[PBE+D3(BJ)] MoSSe (P6_3mc), +2.25% (0001) biaxial strain, out-of-plane dimension fixed (remark: without LO-TO splitting): ω_max(Γ) = 427 cm⁻¹; vs experiment: MoSSe (Janus 2H-type monolayer, P3m1): highest zone-centre phonon = 444 cm⁻¹ (monolayer, 10 K, Raman)